Simulation summary

Formula; Symmetry; Functional; Result; experiment
cubic nickel (Ni); Fm-3m; WC; "D(E) averaged from about 0.2 eV below to about 0.2 eV above E_F 1.612 states/eV per atom; mean magnitude of the group velocity on the Fermi surface 2.929 10⁵ m/s; spin polarization near the Fermi level -78.94 %; largest local spin magnetic moment μ_spin 0.668 μB"; ordered moment = 0.62 μB (for Ni, neutron scattering)
orthorhombic YAlGe; Cmcm; PBE; D(E) averaged from about 0.2 eV below to about 0.2 eV above E_F 0.276 states/eV per atom; -